Simulation summary

With HISS, we obtain for SiSn in R-3m a calculated band gap of 0.00 eV.

Calculations on TiTa<sub>2</sub>Mo in P4/mmm with PET-MAD-S 1.6 (machine-learned potential) yield a bulk modulus of 143 GPa.

Calculations on Pd<sub>2</sub>InAl in P4/mmm with N12 yield a resistivity times mean free path, ρλ (along c) of 11.46 10⁻¹⁶ Ω m².

Calculations on BaSr<sub>3</sub>Mg<sub>4</sub> in Im-3m with PET-OMAD-S (machine-learned potential) yield a bulk modulus of 19 GPa.

With PBEsol, we obtain for 2H-CuAlO2 in P63/mmc (remark: without LO-TO splitting) a highest zone-center phonon frequency of 836 cm-1. As measured, CuAlO2 (delafossite, R-3m) has a highest zone-centre phonon of 767 cm⁻¹ (powder, Raman spectroscopy).

Calculations on Sn<sub>13</sub>C in I-4m2 with PET-OMat-S (machine-learned potential) yield an elastic constant C44 of 27.35 GPa, a Poisson's ratio (Hill average) of 0.288, a Vickers hardness (empirical estimate) of 2.936 GPa, a longitudinal speed of sound in a polycrystal of 3.434 km/s, a transverse speed of sound in a polycrystal of 1.873 km/s and an elastic Debye temperature of 193.3 K.

Calculations on V<sub>6</sub>Sn<sub>2</sub>O in P-3m1 with PBEsol+DMFT yield a largest lasting moment of a d shell in the paramagnet of 0.236 μB, a largest instantaneous moment of a d shell of 1.887 μB and a mass enhancement of the quasiparticles of 1.403.

With r²SCAN, we obtain for Au3Cu in I4/mmm (-1.2% biaxial strain in the (100) plane) a lowest optical phonon at the zone centre (negative if imaginary) of 75.80 cm⁻¹.

Calculations on Ba<sub>2</sub>Ag<sub>5</sub>BiSe<sub>5</sub>S in Cm with SevenNet-0 (machine-learned potential) yield a formation energy of -0.74 eV/atom.

Calculations on TiCu3 in P63/mmc with r²SCAN yield a volume of 12.8 Å³/atom.

With r²SCAN, we obtain for TaVN in P-3m1 a resistivity from phonons at 300 K (in the basal plane) of 33.49 μΩ cm, a resistivity from phonons at 300 K (along c) of 36.55 μΩ cm, an electron-phonon coupling constant λ of 0.587 and an electrons' mean free path at 300 K of 3.698 nm.

Calculations on lithium orthoniobate in I4/mmm with PBEsol yield a volume of 8.9 Å³/atom. Experiment gives Li3NbO4 (C2/m) a volume of 9.39 Å³/atom (20 K, diffraction).

Calculations on Nb2Ta in C2/m (+1.5% uniaxial strain along [100], other dimensions held) with HSE06 yield a density of states within about 0.2 eV of the Fermi level of 1.216 states/eV per atom and a mean Fermi velocity of 5.332 10⁵ m/s.

Calculations on GaAl<sub>4</sub>N<sub>5</sub> in R3m (external pressure of 8 GPa) with PBEsol yield a lowest optical phonon at the zone centre (negative if imaginary) of 108.2 cm⁻¹, a mean lattice thermal conductivity at 300 K of 150.3 W/(m K), a lattice thermal conductivity across the c axis at 300 K of 192.4 W/(m K) and a mean lattice thermal conductivity at 300 K with a single isotope of each element of 156.0 W/(m K).

Calculations on NaGaVO<sub>4</sub> in I-4 with PBEsol yield a net magnetic moment of 0.14 μB/atom.

With SevenNet-0 (machine-learned potential), we obtain for Ga5P2As3 in C2 a bulk modulus of 67 GPa.